Benchmark for NbIrSi (Pnma)

Volume
- calculated, HSE12s: 14.53 Å³/atom
- calculated, r2SCAN: 14.8 Å³/atom
- calculated, PET-OMAD-S (machine-learned potential): 14.64 Å³/atom
- calculated, HSE12: 14.56 Å³/atom
- calculated, r²SCAN+rVV10+SOC: 14.69 Å³/atom
- calculated, optB88-vdW: 15.22 Å³/atom
- calculated, MACE-MPA-0 (machine-learned potential): 14.99 Å³/atom
- calculated, r²SCAN+SOC: 14.79 Å³/atom
- calculated, PET-OMat-S (machine-learned potential): 15.07 Å³/atom
- calculated, PET-MAD-S 1.6 (machine-learned potential): 14.74 Å³/atom
- calculated, PBEsol: 14.62 Å³/atom
- calculated, HSE06: 14.62 Å³/atom
- calculated, PBE: 15.01 Å³/atom
- calculated, MS1: 14.66 Å³/atom
- experiment: 14.76 Å³/atom (diffraction)